Calculated properties

- ZrMoS4 [Pmma], neutral S vacancy (next to 1 Mo and 2 Zr), 24-atom cell: LDA mean density of states in a window of roughly ±0.4 eV centred on E_F 0.503 states/eV per atom
- Ga3P2As [Imm2, orthorhombic], (0 1 0) slab, 5.9 Å thick: PBE calculated minimum direct band gap 0.990 eV
- tungsten molybdenum oxide (WMoO6) [Pmn2_1, orthorhombic]: r2SCAN+rVV10 formation energy per atom -2.18 eV/atom
- indium aluminum arsenide (In2AlAs3) [Imm2, orthorhombic], (1 0 0) slab, 8.4 Å thick: HSE06 calculated E_gap 1.85 eV
- spinel zinc orthostannate: r2SCAN unit cell dimension a 8.658 Å [observed: a = 8.672 Å (cubic spinel, powder, inversion parameter 0.81, XRD Rietveld refinement)]
- In2Sb2Se3Te3 [Cm, monoclinic], two-dimensional structure, 1-layer-thick film: HSE06@PBE IP 5.67 eV
- alpha-LiFeO2-type lithium indium oxide, (0 0 1) slab, 4.6 Å thick: PBEsol average nearest-neighbor distance ⟨d_NN⟩ 2.148 Å, distance between the top and bottom atomic planes of the slab 2.391 Å, shortest interatomic distance d_min 2.125 Å
- indium gallium sulfide (InGaS3) [Cc, monoclinic], (0 1 0) slab, 6.7 Å thick: AM05 calculated minimum direct band gap 1.691 eV [observed: bulk InGaS3 (P61): band gap = 2.73 eV (imaging spectroscopic ellipsometry)]
- Ti5C2N3 [R-3m, rhombohedral], substitutional boron impurity at the carbon site, with 25% boron: r2SCAN+rVV10 mean density of states in a window of roughly ±0.4 eV centred on E_F 0.329 states/eV per atom
- tetradymite Bi2Te2S, two-dimensional structure, 2 monolayers: MACE-MPA-0+D3(BJ) (machine-learned potential) energy of cleavage 0.42 J m⁻²
- Ga2TeSe [R3m, rhombohedral], two-dimensional structure, 1-layer-thick film: r2SCAN+D3(BJ) calculated E_gap 1.74 eV [observed: GaTe0.5Se0.5 (alloy, monoclinic, C2/m): band gap = 1.8 eV (nanostructure, photoluminescence)]
- InAlAsBi [R3m, rhombohedral], (11-20) slab, 20.1 Å thick: PBE (remark: doubtful: the gap is so narrow that the bands may be crossed or inverted) calculated E_gap 0.14 eV
- indium gallium sulfide (InGaS2) [R3m, rhombohedral], two-dimensional structure, 1-layer-thick film: HSE06@PBE calculated minimum direct band gap 2.957 eV
- thenardite (Na2SO4) [Fddd], (010) surface, 4.9 Å film: PBEsol IP 6.40 eV
- intermetallic Fe3Co [R-3m, rhombohedral]: LDA (VWN) mean density of states in a window of roughly ±0.4 eV centred on E_F 0.957 states/eV per atom, spin polarization around the Fermi energy -6.83 %, largest local spin magnetic moment μ_spin 2.358 μ_B
- PtSnS2Te2, two-dimensional structure: HSEsol (remark: doubtful: the step to a band edge, which was taken from another method's bands, may not hold here) electron work function 4.79 eV
- CoC2N2S2 [C2/m, monoclinic], neutral carbon on the sulfur site, supercell of 28 atoms: rVV10 calculated occupied-unoccupied gap 0.083 eV
- Nb2AsP [Imm2, orthorhombic], substitutional germanium impurity at the arsenic site, with 20% germanium: RPBE (remark: doubtful) mean density of states in a window of roughly ±0.4 eV centred on E_F 0.347 states/eV per atom
- GeSiO4 [Cmmm, orthorhombic], (0 1 0) slab, 12.3 Å thick: PBE0@PBE calculated minimum direct band gap 5.018 eV
- β-Ga2O3 [C2/m], (110) surface, 12.0 Å film: PBE CBM depth below vacuum 4.99 eV [observed: Ga2O3 (C2/m): electron affinity = 4 eV (approximate)]
- Nb2CS2, sheet: PBEsol+SOC mean density of states in a window of roughly ±0.4 eV centred on E_F 0.270 states/eV per atom
- intermetallic Hf8Al3Ga [P422, tetragonal]: SevenNet-l3i5 (machine-learned potential) S-wave velocity of the polycrystalline material 1.787 km s⁻¹, elastic-constant Debye temperature T_D 219.8 K
- Ta3Ge4Si2 [C222]: PET-OMAD-S (machine-learned potential) formation energy per atom -0.40 eV/atom
- lead mercury selenide (PbHgSe2) [R3m, rhombohedral], two-dimensional structure, 1-layer-thick film: MACE-MPA-0+D3(BJ) (machine-learned potential) formation energy per atom -0.10 eV/atom